Calculations on CrFe₂NSc (space group P4/mmm) with r2SCAN+SOC yield a density of states within about 0.4 eV of the Fermi level of 0.578 states/eV per atom, a largest spin moment on one atom of 2.271 μB and a largest orbital moment on one atom, in size of 0.034 μB.
Calculations on Ti2NiSi2 (space group P4/mbm) with r²SCAN yield an energy of formation of -0.8 eV per atom.
Calculations on AgAl (space group P4/nmm) with MS2 yield a density of states within about 0.4 eV of the Fermi level of 0.238 states/eV per atom.
Calculations on Mg2Zn2S3Te (space group Amm2) (-3.6% uniaxial strain along [010]) with PBE0+SOC yield a calculated band gap of 2.6 eV.
In experiments on LaLuO3 (Pnma), the optical gap is 5.6 eV (at an unstated temperature, on a single crystal). With HSE06@PBE, we obtain for LaLuO3 (space group P3m1) (at 6 GPa) a calculated smallest direct gap of 6.453 eV.
Calculations on HfMg₃N₆TiZr (space group C2) with DD-RSH-CAM yield a calculated band gap of 2.1 eV.
With HSE06, we obtain for delta-Al3Ni2 (space group P-3m1) a density of states within about 0.2 eV of the Fermi level of 0.205 states/eV per atom.
With r2SCAN+SOC, we obtain for Ba₂In₃Mg (space group Cm) (+0.75% biaxial strain in the (001) plane) a density of states within about 0.2 eV of the Fermi level of 0.487 states/eV per atom.
With PBEsol, we obtain for TiTaNbIr (space group F-43m) a lowest optical phonon at the zone centre (negative if imaginary) of 157.5 cm⁻¹.
With MACE-MPA-0 (machine-learned potential), we obtain for Hg₇Se₄Te₃ (space group R3m) a volume of 27 Å³ per atom.
With EAM (force field), we obtain for Ag₂Cu₃Pt (space group P2/m) a lowest optical phonon at the zone centre (negative if imaginary) of 57.06 cm⁻¹.
With PBEsol, we obtain for BaSrGe (space group F-43m) (on the lattice of BaSrSi) (remark: without LO-TO splitting) a top optical phonon of 117 cm⁻¹.
Calculations on CaCuSn (space group P4/nmm) with r2SCAN+rVV10 yield a density of states within about 0.2 eV of the Fermi level of 0.459 states/eV per atom.
With PBEsol, we obtain for CuNi₄Y (space group F-43m) a bulk modulus of 161 GPa.
Calculations on Pb₆S₃SeTe₂ (space group C2/m) with HSE06 yield an energy of formation of -0.5 eV per atom.
Calculations on NaRbS₂Zn (space group C2/c) (on the lattice of CsNaZnS2) with r²SCAN yield a static permittivity of 11.
With PBEsol, we obtain for CaO₆PbSrZr (space group R3) a bulk modulus of 133 GPa.
Calculations on As₂Ga₄PSb (space group I-4) with GFN1-xTB (tight binding) yield a lowest optical phonon at the zone centre (negative if imaginary) of 55.38 cm⁻¹.
With r²SCAN, we obtain for Cl₅Fr₂OW (space group I4mm) (+1% biaxial strain in the (001) plane) a lowest optical phonon at the zone centre (negative if imaginary) of 24.23 cm⁻¹.
With HSE06, we obtain for stannite CdCu₂SiTe₄ (space group I-42m) (+1% biaxial strain in the (110) plane) a volume of 29 Å³ per atom.
With r²SCAN, we obtain for Ba2AuAs (space group R-3m) a density of 5.983 g/cm³, a mean distance to the nearest neighbour of 3.313 Å, a lattice constant a of 4.814 Å, a lattice constant c of 22.67 Å and a shortest distance from Au to another atom of 3.466 Å.
Calculations on LiBaZnF6 (space group P312) with mBEEF yield an energy of formation of -2.9 eV per atom.
Calculations on MgSc2Ag (space group Fm-3m) with HSE06 yield an elastic constant C44 of 56.31 GPa, a Poisson's ratio (Hill average) of 0.262, a longitudinal speed of sound in a polycrystal of 5.178 km/s, a transverse speed of sound in a polycrystal of 2.941 km/s and an elastic Debye temperature of 350.2 K.
When unstrained BiO4V (phase not stated) is measured, the refractive index is 2.45 (at 670 nm, mean index). Calculations on tetragonal scheelite BiO₄V (-1.5% biaxial strain in the (110) plane) with r²SCAN yield a lowest optical phonon at the zone centre (negative if imaginary) of 61.86 cm⁻¹, a mean electronic relative permittivity of 6.550 and a long-wavelength refractive index (mean over directions) of 2.559.